SnGa$_2$O$_4$ (Ama2) was studied in DFT (LDA), where its volume equals 14.4 Å³/atom.

Within DFT-PBEsol, LiGaSiO$_4$ (C2/m) (at 4 GPa) is found to have a volume of 9.2 Å³/atom. Experiment gives LiGaSiO4 (R3) at ambient pressure a volume of 11.64 Å³/atom (diffraction).

Within MEAM (force field), fcc iridium (+1.5% biaxial strain in the (111) plane) is found to have a volume of 14.5 Å³/atom. Experimentally, unstrained Ir (Fm-3m) has a volume of 14.15 Å³/atom (diffraction).

Within SevenNet-l3i5 (machine-learned potential), Pb$_2$ZrNbO$_6$ (P4/mmm) is found to have a volume of 14.5 Å³/atom.

Within DFT-PBE, NaAg$_4$Cl$_5$ (C2/m) is found to have a volume of 22.2 Å³/atom.

Within DFT-r2SCAN, ordered In$_{0.5}$Ga$_{0.25}$Al$_{0.25}$As (R3m) is found to have a volume of 25.6 Å³/atom.

ordered Ta$_{0.5}$Nb$_{0.5}$P (P$\bar{6}$) was studied in PET-OMat-S (machine-learned potential), where its volume equals 18.1 Å³/atom.

Within PET-OMat-S+D3(BJ) (machine-learned potential), LuInTa$_2$O$_8$ (P2) is found to have a volume of 12.4 Å³/atom.

sodium disulfide (NaS) (F$\bar{4}$3m) was studied in PBE+D3(BJ), where its volume equals 30.3 Å³/atom. Experimentally, NaS (R-3m) has a volume of 26.23 Å³/atom (diffraction).

ZrMoS4 (P-6m2) (-1.6% biaxial strain in the (0001) plane) was studied in DFT (LDA), where its volume equals 18.2 Å³/atom.

Within PET-MAD-S 1.6 (machine-learned potential), fluorite-type barium fluoride is found to have a volume of 19.8 Å³/atom. In experiments on it, the volume is 19.86 Å³/atom (diffraction).

Within PET-OMAD-S (machine-learned potential), Zn$_4$S$_3$O (Cm) is found to have a volume of 17.2 Å³/atom.

10H-ZnS (P63mc) (+2.4% uniaxial strain along [0001]) was studied in Stillinger-Weber (force field), where its volume equals 19.9 Å³/atom. Experiment gives unstrained ZnS (10-layer polytype, P63mc) a volume of 19.76 Å³/atom (diffraction).

LiLaTiNbO6 (F-43m) was studied in SevenNet-0 (machine-learned potential), where its volume equals 12.5 Å³/atom.

Within DFT-PBE, ordered AgTa$_{0.5}$Nb$_{0.5}$O$_3$ (R$\bar{3}$) is found to have a volume of 12.4 Å³/atom.

Within DFT-PBEsol, Ta$_2$W (Fmmm) (+0.75% uniaxial strain along [100]) is found to have a volume of 16.9 Å³/atom.